C6N16 (P63/m): theory against experiment

Volume. Calculations give 12.95 Å³/atom with DFT (r2SCAN) and 11.96 Å³/atom with r2SCAN+rVV10. Experiment gives 12.27 Å³/atom (190 K, diffraction).